Within HSE06, BaRhAsO₆ (P312, no. 149) (on the lattice of BaRhSbO6) (remark: without LO-TO splitting) is found to have a highest-frequency Γ mode without LO–TO splitting of 693 cm^-1.

MnBeZn₂O₄ (I4̄2m, no. 121) (-2.4% uniaxial strain along [110], other dimensions held) was studied in MS1, where its maximum local spin moment equals 4.431 μ_B.

Within LDA, Ag₄SnSb (P4/mmm, no. 123) (+0.5% biaxial strain in the (110) plane) is found to have a density of states within about 0.2 eV of the Fermi energy of 0.317 states/eV per atom, a strain energy per atom of 0.516 meV atom⁻¹ and an average in-plane stress (σ_xx + σ_yy)/2 (tensile > 0) of 0.803 GPa.

Within r2SCAN, BeCd4SSe4 (R3m) is found to have a lowest ω_opt(Γ) (< 0 if imaginary) of 25.05 cm^-1, a mean electronic dielectric constant ε_∞ of 6.146 and a directionally averaged long-wavelength refractive index of 2.479.

Ba2SrWO6 (Fm-3m) (on the lattice of Ba2SrSeO6) was studied in r2SCAN, where its lowest ω_opt(Γ) (< 0 if imaginary) equals -159.2 cm^-1, its mean electronic dielectric constant ε_∞ equals 4.185, its directionally averaged long-wavelength refractive index equals 2.046 and its Δn (n_e − n_o) equals 0.000.

Zr₅TaSi₄ (P4/m, no. 83) was studied in PET-OMAD-S (machine-learned potential) (remark: without LO-TO splitting), where its highest-frequency Γ mode without LO–TO splitting equals 403 cm^-1.

Within PBEsol, MgSc₂Rh (P4mm, no. 99) (at 6 GPa) is found to have a magnetization M of 0.24 μB/atom.

PbHfO3 (R3m) (at 10 GPa) was studied in MS-B86bl, where its V/N equals 13.6 A^3/atom. Measurements on PbHfO3 (Pbam) at ambient pressure find a volume of 14.10 Å³/atom (100 K, diffraction).

ordered Ta₃Te₁.₅S₀.₅ (Amm2, no. 38) was studied in vdW-DF3-opt2, where its enthalpy of formation equals -0.35 eV/atom.

Within HSE06, chalcopyrite CuGaSe₂ (I4̄2d, no. 122) is found to have a calculated minimum direct energy gap of 1.351 eV. Experimentally, CuGaSe2 (I-42d) has a band gap of 1.68 eV (chalcopyrite, 300 K).

Within MVS, YNiNS (R-3m) is found to have a density of states within about 0.2 eV of the Fermi energy of 0.536 states/eV per atom.

Within PBEsol, ordered Ba₀.₈Sr₀.₂Te (I4/mmm, no. 139) is found to have an elastic modulus C13 of 9.24 GPa, an elastic modulus C33 of 79.64 GPa, an elastic modulus C44 of 11.53 GPa, a ν (Hill average) of 0.263, a v_L (polycrystal) of 3.317 km s⁻¹ and a polycrystalline transverse sound velocity of 1.881 km s⁻¹.